Calculated properties

With GGA-PBE, we obtain for Fe3CoB2 [Fmm2, #42] (uniaxial strain ε = +1.6% along [010]) a magnetic moment per atom of 1.09 μB per atom.

Calculations on Cd3S2Se [P3m1, #156] with Stillinger-Weber (force field) yield a volume per atom of 25.8 Å³ per atom.

Calculations on h-TiAl2 with SevenNet-l3i5 (machine-learned potential) yield a volume per atom of 15.9 Å³ per atom. In the lab, it shows a volume of 16.09 Å³/atom (diffraction).

Calculations on Pb2SSe [R-3m, #166] (under biaxial strain of +1.5% in the (0001) plane) with GGA-PBE yield a frequency of the lowest Γ-point optical mode (negative values denote imaginary frequencies) of 32.38 cm⁻¹.

With LDA, we obtain for WMoS3Se [P3m1, #156] (under biaxial strain of +1.6% in the (0001) plane) an energy difference ΔE with respect to the unstrained lattice of 7.433 meV/atom and an average in-plane stress (tensile positive) of 4.383 GPa.

With TASK, we obtain for HgZnSeTe [R3m, #160] a me* of 0.06 m0.

Calculations on NaCl-type AgI (under biaxial strain of +0.8% in the (001) plane) with PBE+D3 yield an energy difference ΔE with respect to the unstrained lattice of 0.861 meV/atom and an average in-plane stress (tensile positive) of 0.573 GPa.

With r²SCAN, we obtain for AgCu4 [C2/m] (+2% biaxial strain in the (100) plane, other dimensions held) a DOS within ~0.2 eV of EF of 0.294 states/eV per atom and an average in-plane stress (tensile positive) of 5.651 GPa.